Simulation summary

Formula, Symmetry, System, Functional, Result, expt.
Pt₂Ni₃Ge₂Si₃, "P3m1, No. 156", -, DFT (PBEsol), a-axis length 3.659 Å; cell length c 12.95 Å; crystal density 8.800 g/cm3; average distance from each atom to its closest neighbor 2.386 Å, -
Sr₂RuNbO₆, "C2/m, No. 12", +1% [010] uniaxial strain, DFT (PBEsol), "DOS near EF (about ±0.2 eV) 0.332 states/eV per atom; spin polarization near the Fermi level -71.40 %; maximum local spin moment 0.751 μB; total energy per atom referenced to zero strain 0.665 meV per atom; uniaxial stress (+ tensile, − compressive) 1.906 GPa", -
ThC, "Fm3̄m, No. 225", lattice fixed to that of ThN, DFT (r2SCAN), DOS near EF (about ±0.2 eV) 0.514 states/eV per atom; average vF 5.685 10⁵ m/s; Voigt–Reuss–Hill shear modulus 85.84 GPa; Young's modulus E in the Hill approximation 223.8 GPa; elastic constant C11 323.4 GPa; elastic constant C12 123.5 GPa, -
SnSi₂CO₈, "P4̄m2, No. 115", -, DFT-LDA, calculated band gap 3.47 eV, -
CsRbVO₃, "Cmce, No. 64", -, DFT (r2SCAN), maximum local spin moment 0.840 μB, -
NbP, "I4₁md, No. 109", "(110) biaxial strain, ε∥ = +1.5%, ε⊥ = 0", DFT (r2SCAN), calculated band gap 0.00 eV, "unstrained NbP (I41md): band gap = 0 eV (a metal, no gap)"
Mo4S4SeTe3, Cm, +0.8% biaxial strain in the (100) plane, PBE+D3(BJ), total energy per atom referenced to zero strain 1.632 meV per atom; mean in-plane stress σ∥ (positive = tensile) 1.722 GPa, -
SrGeCrNbO₆, "F4̄3m, No. 216", -, MACE-MPA-0 (machine-learned potential), lowest optical-branch frequency at the BZ center (negative for an imaginary mode) -208.8 1/cm, -
Er3Mn2V3O14, R-3m, -, PBE+U, a-axis length 7.145 Å; cell length c 16.87 Å, -
Zn2TiSnO6, R3, +0.5% uniaxial strain along [0001], PET-OMat-S+D3(BJ) (machine-learned potential), volume per atom 11.0 Å³/atom, -
cubic Laves phase LuAl2, Fd-3m, +1.5% biaxial strain in the (001) plane, DFT (r2SCAN), DOS near EF (about ±0.2 eV) 0.541 states/eV per atom, -
PbAl2ZrO6, Imm2, -, DFT (PBEsol), a-axis length 5.371 Å; lattice parameter b 7.440 Å; cell length c 5.264 Å; crystal density 7.079 g/cm3; average distance from each atom to its closest neighbor 1.966 Å; shortest Pb–neighbor distance in the first coordination shell 2.313 Å, -
Zr₂TaNb₂N₅, "R3m, No. 160", -, DFT (PBEsol), volume per atom 11.0 Å³/atom, -
Cd5ZnS5Se, P2, -, DFT-LDA, directional harmonic mean hole mass ⟨1/mh*⟩⁻¹ 0.258 mₑ, -
NaTiNBr, R3m, -, DFT (PBE), net magnetic moment μ 0.25 Bohr magnetons per atom, -
InGaPAs, Pmm2, +1.2% uniaxial strain along [010], SevenNet-l3i5+D3(BJ) (machine-learned potential), volume per atom 24.2 Å³/atom, -